First-principles data

According to GGA-PBEsol, GeSc2Te4 (R-3m, No. 166) has an enthalpy of formation of -0.28 eV per atom.
At the GGA-PBEsol level, InAlAsSb (Pmm2, No. 25) shows an enthalpy of formation of -0.17 eV per atom.
According to PET-OMAD-S (machine-learned potential), GaB3N2Sb2 (P3m1, No. 156) has an enthalpy of formation of 0.38 eV per atom.
According to GGA-PBE, Hf2TiNbN4 (Cmmm) (remark: doubtful: it includes the strain energy of another functional's geometry) has an enthalpy of formation of -1.60 eV per atom.
According to GGA-PBEsol, ScIn2AlO6 (R3, No. 146) (remark: doubtful: it includes the strain energy of another functional's geometry) has an enthalpy of formation of -2.44 eV per atom.
According to vdW-DF-C09, Sr2OsO2S2 (Imm2, No. 44) has an enthalpy of formation of -1.80 eV per atom.
At the PBE+D3 level, As2O5 (Fdd2) shows an enthalpy of formation of -0.73 eV per atom. Measurements on As2O5 (P212121) find a formation enthalpy of -924.9 kJ/mol.
At the r²SCAN level, AgGaS2 (silver gallium sulfide) (P-4m2, No. 115) shows an enthalpy of formation of -0.61 eV per atom. In the lab, AgGaS2 (I-42d) shows a formation enthalpy of -302.8 kJ/mol, or -0.7846 eV/atom (298 K, EMF).
At the revTPSS level, CsBaClI2 (Pmmm, No. 47) (remark: doubtful: it includes the strain energy of another functional's geometry) shows an enthalpy of formation of -1.97 eV per atom.
According to GGA-PBE, rhombohedral potassium niobate (R3m, No. 160) (R3c symmetry prior to optimization) has an enthalpy of formation of -2.56 eV per atom. As measured, KNbO3 (orthorhombic perovskite, Amm2) has a formation enthalpy of -1336 kJ/mol (powder, 298 K, oxide melt solution calorimetry with thermochemical cycle).
According to GGA-PBEsol, GdYSi4 (I-4m2, No. 119) has an enthalpy of formation of -0.65 eV per atom.
At the GGA-PBEsol level, AuCuSb (P4/nmm, No. 129) shows an enthalpy of formation of 0.03 eV per atom.
According to optB88-vdW, Mo4STe7 (Cm) has an enthalpy of formation of -0.27 eV per atom.
According to revPBE+D3(BJ), In3P2Sb (P3m1, No. 156) has an enthalpy of formation of -0.03 eV per atom.
At the WC level, spinel cadmium chromium selenide (Fd-3m, No. 227) (remark: doubtful: it includes the strain energy of another functional's geometry) shows an enthalpy of formation of -0.56 eV per atom.
At the GGA-PBEsol level, Ta2NbC3 (P-3m1, No. 164) shows an enthalpy of formation of -0.67 eV per atom.